Task: estimate the CAM-B3LYP result for monoclinic WCaSr2O6 (structure from r2SCAN relaxation).
Answer: calculated band gap 7.79 eV
Experimentally, it has a band gap of 3.51 eV (double perovskite, powder, optical gap quoted from earlier work).

Task: estimate the HSE06+D3 result for double perovskite strontium yttrium tantalate (remark: of the electrons alone, at long wavelengths).
Answer: refractive index 1.96 and birefringence 0.00981